Computed values

* rhombohedral AgTaO3 (R3c), r²SCAN-relaxed geometry: PBEsol with its own U and V calculated band gap 2.10 eV
* trippkeite CuAs2O4: revPBE (remark: it relaxed far from the starting structure) calculated band gap 0.89 eV
* delafossite AgInO2: r²SCAN+D4 calculated band gap 0.75 eV [observed: band gap 1.92 eV (α, delafossite)]
* bytízite (Cu3SbSe3), r²SCAN-relaxed geometry: B3LYP calculated band gap 1.72 eV [observed: band gap 0.95 eV (powder, 295 K, optical absorption edge)]
* CsBiGeS4 (P2_1/c), r2SCAN+rVV10 optimized structure: DD-RSH-CAM with spin-orbit coupling calculated band gap 2.69 eV [observed: CsBiGeS4 (monoclinic): band gap 2.28 eV]
* potassium molybdenum oxide (K2Mo2O7) (P-1): r²SCAN0 calculated band gap 6.09 eV
* Cs2CO3 (P21/c): HSEsol calculated band gap 5.08 eV
* tetragonal Pb3O4, r²SCAN-relaxed geometry: DD-RSH-CAM with spin-orbit coupling calculated band gap 2.68 eV [observed: band gap 2.1 eV (diffuse reflectance spectroscopy)]